First-principles data

[DFT (PBE)] trigonal Te, +1% (0001) biaxial strain: calculated smallest direct gap = 0.282 eV; vs measured: unstrained Te (hexagonal, P3121): band gap 0.34 eV
[DFT (PBE)] MgCdIn4O8 (F-43m): calculated smallest direct gap = 1.375 eV
[r²SCAN+SOC] LiGaMo2O8 (P-1): calculated smallest direct gap = 4.007 eV
[HSE06@PBE] ordered W0.5Mo0.5O2, free-standing 2D crystal: calculated smallest direct gap = 2.565 eV
[HSE03] GaTlZnO4 (R3m, rhombohedral), uniaxial strain ε = -2% along [11-20]: calculated smallest direct gap = 1.533 eV
[optB88-vdW] corundum-type Mg4Ta2O9 (P-3c1), -1.2% biaxial strain in the (11-20) plane: calculated smallest direct gap = 4.275 eV
[GW (G0W0@PBE)] rhombohedral TiBaO3 (R3m, rhombohedral): calculated smallest direct gap = 4.059 eV; vs measured: TiBaO3 (tetragonal, P4mm): smallest direct gap 3.13 eV (single crystal, 298 K, from k^2 extrapolation, optical absorption edge)
[PBE+D3(BJ)] BeBrCl (Pbam, orthorhombic), uniaxial [001] strain of -3%, laterally clamped: calculated smallest direct gap = 5.890 eV
[DFT (PBE)] ordered Ge0.25Si0.75O2 (C2/m, monoclinic), -2.4% biaxial strain in (001), no Poisson relaxation: calculated smallest direct gap = 4.652 eV
[GW (G0W0@PBEsol)] CdI2-type HfSe2, +3% biaxial strain in (0001), no Poisson relaxation: calculated smallest direct gap = 2.039 eV; vs measured: unstrained HfSe2 (1T, P-3m1): smallest direct gap 2.02 eV (reflectivity)
[DFT (PBE)] Sn2CdO5 (Cmcm, orthorhombic): calculated smallest direct gap = 0.522 eV
[mBJ] B3N2P (Imm2): calculated smallest direct gap = 1.635 eV